HSE06@PBE run on hexagonal BN, uniaxial strain ε = +1% along [1-100] finished: calculated smallest direct gap = 4.801 eV [observed: BN (hexagonal (layered), P63/mmc): smallest direct gap = 6.42 eV (film, 300 K, photocurrent excitation spectroscopy)]
EAM (force field) run on hcp Ta (space group P63/mmc, No. 194) (remark: doubtful: it relaxed to a cell whose proportions differ from the given one's by over 8%) finished: volume = 17.7 Å³/atom [observed: Ta (P-421m): volume = 18.44 Å³/atom (295 K, diffraction)]
HSE06@PBE run on CsRbSr2Cl6 (space group Amm2), +1% biaxial strain in the (001) plane finished: calculated band gap = 6.59 eV
Stillinger-Weber (force field) run on CdZn3S4 (space group P-43m, No. 215), lattice fixed to that of CdZn3Se4 finished: bulk modulus = 53 GPa
SevenNet-0 (machine-learned potential) run on LaTaO4 (space group Pmn21, No. 31), lattice fixed to that of LuTaO4 (remark: without LO-TO splitting) finished: highest zone-center phonon = 886 cm-1 [observed: unstrained LaTaO4 (P21/c): highest zone-centre phonon = 832 cm⁻¹ (polycrystal, 97.5% dense, infrared reflectivity fit)]
DFT (r2SCAN) run on ScZnAlO4 (space group R3m, No. 160), -2.4% (0001) biaxial strain (remark: doubtful) finished: hole mass (harmonic mean over directions) = 1.836 m_e
DFT-PBE run on Pb8S6SeTe (space group R-3m, No. 166), uniaxial strain ε = -0.5% along [0001] finished: volume = 28.4 Å³/atom
DFT-PBEsol run on TiZrO4 (space group Pmmn) (remark: doubtful: it includes the strain energy of another functional's geometry) finished: formation energy = -3.21 eV/atom [observed: TiZrO4 (Pbcn): formation enthalpy = -2024.1 kJ/mol (298 K)]
SevenNet-0 (machine-learned potential) run on PdPtPI (space group P3m1, No. 156) (remark: without LO-TO splitting) finished: highest zone-center phonon = 252 cm-1
DFT-PBEsol run on Sn2STe (space group P4/mmm, No. 123) finished: lowest optical phonon at the zone centre (negative if imaginary) = -102.1 cm⁻¹
PET-MAD-S 1.6 (machine-learned potential) run on InGaPAs (space group R3m, No. 160), +1.5% equibiaxial strain in (0001), other strain components zero finished: energy relative to the unstrained cell = 4.928 meV/atom, mean in-plane stress, positive in tension = 2.099 GPa
MACE-MPA-0 (machine-learned potential) run on GeSi2C2Sn (space group Imm2, No. 44) finished: shear modulus (Hill average) = 48.72 GPa, Young's modulus (Hill average) = 122.9 GPa
DFT-PBE run on hcp Mg (space group P63/mmc), +2.25% uniaxial strain along [11-20], other dimensions held finished: density of states within about 0.2 eV of the Fermi level = 0.434 states/eV per atom
rSCAN run on SiPdGe (space group P4/nmm, No. 129) finished: density of states within about 0.2 eV of the Fermi level = 0.557 states/eV per atom
SevenNet-0 (machine-learned potential) run on Cu3TeS3Cl (space group R3m, No. 160) finished: volume = 20.5 Å³/atom [observed: volume = 20.34 Å³/atom (293 K, diffraction)]
DFT-PBEsol run on TiO2 (space group P3221, No. 154), +2.4% (11-20) biaxial strain finished: strain normal to the (11-20) plane = -3.129 %
PBE0@PBE run on A-type Y2O3 (space group P-3m1, No. 164) finished: calculated smallest direct gap = 7.282 eV [observed: Y2O3 (Ia-3): band gap = 5.6 eV (approximate value)]
MACE-MPA-0 (machine-learned potential) run on ZnSiO3 (space group R32, No. 155), uniaxial strain ε = +4.5% along [11-20] finished: energy relative to the unstrained cell = 9.167 meV/atom, uniaxial stress, positive in tension = 7.104 GPa
DFT-PBE run on TiSiO4 (space group Cmmm, No. 65), +0.5% (001) biaxial strain (remark: without LO-TO splitting) finished: highest zone-center phonon = 818 cm-1
PBE+D3(BJ) run on MgCd2O3 (space group Cmc21) (remark: doubtful: it includes the strain energy of another functional's geometry) finished: formation energy = -1.53 eV/atom
DFT-PBEsol run on BaSrZr2O6 (space group P4/mmm), at 3 GPa finished: volume = 14.1 Å³/atom
DFT-PBE run on Li4H3O3I (space group P21/m) (remark: doubtful) finished: hole mass (harmonic mean over directions) = 1.972 m_e
r2SCAN+rVV10 run on GaB4N3As2 (space group Cm) (remark: doubtful: it includes the strain energy of another functional's geometry) finished: formation energy = -0.28 eV/atom
DFT-PBE run on NbMo2CrN4 (space group P2/m, No. 10), +3% equibiaxial strain in (100), other strain components zero (remark: doubtful) finished: density of states within about 0.2 eV of the Fermi level = 0.586 states/eV per atom, energy relative to the unstrained cell = 46.31 meV/atom, mean in-plane stress, positive in tension = 22.59 GPa